## monoclinic CaSb2F12 in C2
rVV10 results
calculated largest gap near EF: 4.217 eV
calculated occupied-unoccupied gap: 4.217 eV

## trigonal HfZrCTe(11-20) in P-3m1, 7.0 Å thick film
DFT-r2SCAN results
work function Φ: 3.96 eV

## TaWMo2Ge4Si4 in Imm2
r2SCAN+SOC results
average DOS within approximately ±0.4 eV of the Fermi level: 0.257 states/eV per atom

## rhombohedral magnesium rhodium zinc oxide (MgRh3Zn2O8) in R-3m, neutral oxygen-site vacancy (next to 3 Rh and 1 Zn), calculated in a cell of 28 atoms
PBEsol+DMFT results
max. long-lived d moment (PM state): 0.000 μB
maximum short-time (τ = 0) d-shell moment: 1.119 μB

## monoclinic tin telluride (SnTe5) in P2/m
DFT-HSE06 results
average DOS within approximately ±0.2 eV of the Fermi level: 0.332 states/eV per atom

## monoclinic Au-Ag-In compound Au2Ag12In5(100) in C2/m, 13.1 Å thick film
DFT-r2SCAN results
calculated band-gap energy: 0.00 eV

## tetragonal scandium arsenide (Sc2As) in P4/nmm
TPSS results
calculated band-gap energy: 0.00 eV

## trigonal Pd-Au-Sn-Bi compound PdAuSnBi in P3m1
PET-MAD-S 1.6 (machine-learned potential) results
formation enthalpy: -0.22 eV atom⁻¹

## monoclinic barium calcium tantalum oxide (Ba2CaTaO6) in C2/m, (010) surface, 8.9 Å thick film
DFT-PBEsol results
average DOS within approximately ±0.2 eV of the Fermi level: 1.021 states/eV per atom

## orthorhombic strontium oxide (SrO2) in Immm, (001) surface, 9.7 Å thick film
DFT-HSE06 results
ionization energy: 4.37 eV

## BSe, Si substituting for B in a sheet, 1 in 32
r2SCAN+D3(BJ)-ATM results
net μ_spin per cell: 1 μB
largest on-site spin moment: 0.052 μB

## monoclinic Hf2ZrS4Se2 in C2
rVV10 results
direction-averaged hole mass mh (harmonic mean): 0.564 m0
polycrystalline shear modulus in the Voigt-Reuss-Hill approximation: 23.71 GPa
VRH Young's modulus: 58.60 GPa
Poisson's ratio νH in the Hill approximation: 0.236

## tetragonal barium gallium aluminum germanide (Ba2Ga3Al4Ge) in P-4m2, neutral gallium on the aluminum site (site 3 of 3), calculated in a cell of 40 atoms
DFT-HSE06 results
average DOS within approximately ±0.4 eV of the Fermi level: 0.219 states/eV per atom

## triclinic Fe-Pt-Ni compound FePt3Ni2 in P-1
DFT-PBEsol results
volume: 13.1 Å3/atom

## tetragonal In3Ga2As2Sb3 in I-4m2
DFT-HSE06 results
remark: doubtful: the gap is so narrow that the bands may be inverted
direction-averaged hole mass mh (harmonic mean): 0.041 m0

## monoclinic Ir-Sn compound IrSn4 in C2/m
DFT-r2SCAN results
average DOS within approximately ±0.4 eV of the Fermi level: 0.325 states/eV per atom

## rhombohedral barium bismuth tantalum oxide (Ba2BiTaO6) in R-3
DFT-PBEsol results
calculated largest gap near EF: 2.440 eV
calculated occupied-unoccupied gap: 2.440 eV
measured: Ba2BiTaO6 (R-3): band gap = 3.2 eV (film, 40 nm, optical absorption)

## tetragonal indium arsenide (InAs) in P42/mnm, neutral hydrogen interstitial, 32-atom host supercell, In-rich regime
DFT-PBEsol results
remark: doubtful
energy of formation: 0.89 eV

## rhombohedral neodymium aluminum hydride (NdAlH6) in R-3m
DFT-PBEsol results
average DOS within approximately ±0.2 eV of the Fermi level: 0.968 states/eV per atom
DOS spin polarization near EF: 100 %
largest on-site spin moment: 2.883 μB

## monoclinic Ga2AlAsSe3(010) in Cm, 7.7 Å thick film
DFT-r2SCAN results
remark: doubtful: the cells may differ in a second way, such as a distortion that only some of them made, so their differences needn't come from the stated change
specific surface energy: 0.43 J/m^2

## tetragonal Ti-Nb-Mn compound TiNb2Mn3(110) in P4/mmm, 4.2 Å thick film
PBEsol+DMFT results
max. long-lived d moment (PM state): 1.101 μB
maximum short-time (τ = 0) d-shell moment: 2.271 μB
QP mass enhancement: 1.869

## trigonal hafnium tantalum nitride (HfTa5N6) in P-3m1, tin dopant on a hafnium site, 1 out of 4
DFT-HSE06 results
average DOS within approximately ±0.4 eV of the Fermi level: 0.233 states/eV per atom

## CoPdB2 in P21/c
DFT-r2SCAN results
remark: doubtful: it includes the strain energy of another functional's geometry
formation enthalpy: -0.03 eV atom⁻¹

## cubic Mg-Zr-Ru-Rh compound MgZrRuRh(110) in F-43m, 4.5 Å thick film
DFT-PBEsol results
work function Φ: 4.23 eV